{"compound": "LiCrVCl6", "space_group": "Pnn2", "method": "PBE", "volume [Å3/atom]": 21.2}
{"compound": "LiZn(CO3)(OH)", "space_group": "Pmn2_1", "method": "HSE06", "theoretical min. direct gap [eV]": 5.82, "crystallographic density D_x [g/cm³]": 2.93, "ΔE vs. competing phases [meV atom⁻¹]": -16}
{"compound": "BaBeSe2", "space_group": "C2/c", "method": "PBE", "magnetic moment [μB/atom]": 0.00}
{"compound": "cadmium selenochromite", "space_group": "P6_3mc", "method": "r²SCAN", "highest magnetic moment on any atom [μB]": 3.01, "net magnetization [T]": 0.45, "E(lowest non-FM order) − E(FM) [meV per magnetic atom]": 4.2, "experimental value": "CdCr2Se4 (Fd-3m): saturation magnetisation 0.45 T (extrapolated to 0 K)"}
{"compound": "Mn2BrCl3", "space_group": "P-3m1", "method": "PBE", "magnetic moment [μB/atom]": 0.83}
{"compound": "LiMn(O2)(PO4)", "space_group": "P4_2/m", "method": "HSE06", "formation enthalpy [eV atom⁻¹]": -1.73}
{"compound": "Th2CoNi", "space_group": "Amm2", "method": "r²SCAN", "formation enthalpy [eV atom⁻¹]": -0.28}
{"compound": "BaAg2GeS4", "space_group": "I-42m", "method": "HSE06", "volume [Å3/atom]": 24.0, "experimental value": "volume 23.36 Å³/atom (diffraction)"}
{"compound": "Hf2FeCoAs2", "space_group": "P-4m2", "method": "PBE", "crystallographic density D_x [g/cm³]": 10.37, "ΔE vs. competing phases [meV atom⁻¹]": 123, "E_coh per atom [eV atom⁻¹]": 5.40, "DOS at E_F [per eV per atom]": 0.85}
{"compound": "Na3Sc3Zr2Se10", "space_group": "Cm", "method": "r2SCAN+rVV10", "formation enthalpy [eV atom⁻¹]": -1.72}
{"compound": "CsCl-type LaTl", "method": "r²SCAN", "crystallographic density D_x [g/cm³]": 9.06, "ΔE vs. competing phases [meV atom⁻¹]": -24, "E_coh per atom [eV atom⁻¹]": 3.54, "DOS at E_F [per eV per atom]": 0.72}
{"compound": "LiCeMn4", "space_group": "F222", "method": "r²SCAN", "formation enthalpy [eV atom⁻¹]": 0.13}
{"compound": "Mn2TeO6", "space_group": "P2_1/c", "system": "double counting: following, kelvin: 600", "method": "PBEsol+DMFT at 600 K", "magnetic-ion contribution to the states at the poorer edge of that gap [%]": 63}
{"compound": "NaCr2O3", "space_group": "R-3m", "method": "r²SCAN", "formation enthalpy [eV atom⁻¹]": -2.16}
{"compound": "NaAl2F7", "space_group": "Imma", "method": "r²SCAN", "volume [Å3/atom]": 12.0}
{"compound": "Cs2Zn3N2S", "space_group": "P-62m", "method": "r²SCAN", "formation enthalpy [eV atom⁻¹]": -0.22}